{"formula": "(110) zinc-blende gallium phosphide surface", "sg": "F-43m, cubic", "case": "film thickness 7.7 Å", "xc": "PBE+D3", "ionisation energy [eV]": 5.36, "experiment": "ionisation energy 6.01 eV ((110) face)"}
{"formula": "CdCl2", "sg": "R-3m", "case": "sheet, 4 layers", "xc": "vdW-DF-cx", "ionisation energy [eV]": 7.87}
{"formula": "(010) orthorhombic SnSi2 surface", "sg": "Imm2, orthorhombic", "case": "d_slab = 6.2 Å, hydrogen termination", "xc": "WC", "ionisation energy [eV]": 4.79}
{"formula": "(001) NaCl-type cadmium sulfide surface", "case": "film thickness 8.1 Å", "xc": "LAK", "ionisation energy [eV]": 5.32, "experiment": "CdS (phase not stated): ionisation energy 7.26 eV (photothreshold)"}